Within PBEsol, γ-triphosphorus pentanitride [#44] (+2.4% biaxial strain in the (001) plane, other dimensions held) is found to have a calculated energy gap of 2.5 eV. In the lab, P3N5 (amorphous) shows an optical gap of 5.1 eV (film, approximate value). Within PBE, BaCo₂Al₉ [#191] is found to have a magnetic moment per atom of 0.0 μB per atom. Within r2SCAN, ZrMoN2 [P-6m2] (+2% biaxial strain in the (10-10) plane) is found to have a lattice parameter c of 5.813 Å, a density of 7.939 g cm⁻³, an average nearest-neighbor distance of 2.184 Å, a d_min(Mo–first shell) of 2.134 Å, a maximum first-shell Mo–neighbour separation r_max of 2.165 Å and a lattice strain perpendicular to the (101̄0) planes of -1.497 %. Within PBE, 6H-Ba₄Ta₂O₉ [#176] (+2.4% biaxial strain in the (0001) plane) is found to have a calculated energy gap of 4.2 eV. Within GLLB-SC, Zn₂Sn₂P₃As [#5] (-1% biaxial strain in the (010) plane) is found to have a direction-averaged hole mass m_h (harmonic mean) of 0.169 m₀. Within PET-MAD-S 1.6 (machine-learned potential), In₂GaS₃ [#71] is found to have a V/N of 21 Å^3/atom. Within LDA, YPb₃ [#221] (remark: doubtful) is found to have a DOS within ~0.2 eV of E_F of 0.543 states/eV per atom and a Fermi-surface average of v_F of 5.998 10⁵ m/s. TiGe [#216] was studied in PBEsol (remark: doubtful: the cell is unstable against strain in DFT), where its second-order elastic constant C11 equals 53.79 GPa, its second-order elastic constant C12 equals 71.96 GPa and its second-order elastic constant C44 equals -19.12 GPa. Ca₃PbF₈ [#221] was studied in PBE, where its bulk modulus B_0 equals 75 GPa. CaCdGe [#189] was studied in PBEsol, where its density equals 5.630 g cm⁻³, its average nearest-neighbor distance equals 2.852 Å, its unit cell dimension a equals 7.215 Å, its lattice parameter c equals 4.419 Å and its mean Ge-site bond distance (CN = 9) equals 2.956 Å. Experiment gives it a = 7.306, c = 4.479 Å (hexagonal P-62m, powder XRD). CaSnZr₂O₆ [#25] was studied in PBE, where its density equals 4.747 g cm⁻³, its average nearest-neighbor distance equals 2.076 Å, its unit cell dimension a equals 3.892 Å, its lattice parameter b equals 8.005 Å, its lattice parameter c equals 4.909 Å and its mean Ca-site bond distance (CN = 8) equals 2.579 Å. Li5Cu2Ni5O12 [C2] was studied in PBE+U, where its calculated E_CBM − E_VBM over the mesh k-points only (may exceed the true E_g, taken as 0 if below 0.1 eV) equals 0.20 eV. Within PBE, GaAl₃As₄ [#8] (Cm order with 46% unlike pairs) (remark: doubtful: it includes the strain energy of another functional's geometry) is found to have a total energy with respect to the Cm configuration with 42% unlike-atom pairs of 0.122 meV atom⁻¹. Within optB88-vdW, BaAl₄ [#139] is found to have a lowest optical phonon frequency at Γ (imaginary shown as negative) of 65.68 1/cm. Within HSE06, KFeZr2O6 [Amm2] (remark: not the ground state) is found to have a largest on-site spin moment of 3.792 μB. In₄GaAlP₆ [#6] (+3% uniaxial strain along [100], other dimensions held) was studied in PBE, where its strain-induced change in total energy equals 7.818 meV atom⁻¹ and its axial stress under uniaxial loading (tensile positive) equals 3.386 GPa. Within PBEsol, a sheet of Cr3Se4 (+1% uniaxial strain along a shortest lattice vector) is found to have an average nearest-neighbor distance of 2.497 Å, a thickness d from the bottommost to the topmost atom of 8.993 Å, a d_min(Se–first shell) of 2.434 Å, a maximum first-shell Se–neighbour separation r_max of 2.681 Å and an in-plane lateral strain of -0.282 %. Al₈P₅As₂Sb [#160] was studied in PET-OMat-S (machine-learned potential), where its V/N equals 23 Å^3/atom. TiPtSi2 [P21/m] (+2.25% biaxial strain in the (001) plane) was studied in WC, where its DOS within ~0.2 eV of E_F equals 0.357 states/eV per atom, its strain-induced change in total energy equals 10.44 meV atom⁻¹ and its average in-plane stress (tensile positive) equals 4.583 GPa. Within r2SCAN, Mn6TeSe5 [R32] is found to have a magnetic moment per atom of 0.0 μB per atom. VAlSe₃ [#155] was studied in PBEsol, where its heat of formation equals -0.7 eV/atom. Within r2SCAN, SrV2GeO6 [Cc] is found to have a largest on-site spin moment of 2.000 μB. Ga2TeSe [P-6m2] (at 3 GPa) was studied in PET-MAD-S 1.6+D3(BJ) (machine-learned potential), where its lowest optical phonon frequency at Γ (imaginary shown as negative) equals 29.52 1/cm. Within LDA, Al3AsP2 [P3m1] is found to have a calculated energy gap of 1.3 eV. Within PBEsol, MgCd₂ZnO₄ [#38] is found to have a V/N of 14 Å^3/atom. Within PBEsol, AlCo₆InN₂ [#123] (on the lattice of ScCo6InN2) is found to have a magnetic moment per atom of 0.5 μB per atom. Within r2SCAN+D4+SOC, Cs₂RbCl₃ [#139] is found to have a calculated energy gap of 5.3 eV. ZrNbCl₆ [#225] was studied in SevenNet-0 (machine-learned potential) (remark: without LO-TO splitting), where its highest phonon wavenumber at q = 0 (without LO–TO splitting) equals 321 1/cm. Within PBE, α-NaAlO2 [R-3m] (+0.5% uniaxial strain along [1-100]) is found to have a lattice parameter c of 16.07 Å, a density of 3.476 g cm⁻³, an average nearest-neighbor distance of 2.057 Å, a d_min(Al–first shell) of 1.955 Å, a maximum first-shell Al–neighbour separation r_max of 1.964 Å and an average strain perpendicular to the loading direction of -0.094 %. In the lab, NaAlO2 (α-NaFeO2 type, R-3m) shows a = 2.868, c = 15.88 Å (high-pressure form, synthesised at 110 kbar and 900 C) and a density of 3.61 g/cm³ (high-pressure form, synthesised at 110 kbar and 900 C). Within PBEsol, a two-dimensional (2D) nanosheet of MoSSe (remark: doubtful) is found to have a valence band maximum below the vacuum level of 5.5 eV. Within r2SCAN, TiWO5 [Pmn21] (+2.25% shear strain between [010] and [100]) is found to have an average nearest-neighbor distance of 1.808 Å, a d_min(Ti–first shell) of 1.704 Å and a maximum first-shell Ti–neighbour separation r_max of 1.704 Å. CuZnCl₄ [#115] (-0.75% biaxial strain in the (001) plane) was studied in PBE+D3, where its magnetic moment per atom equals 0.2 μB per atom.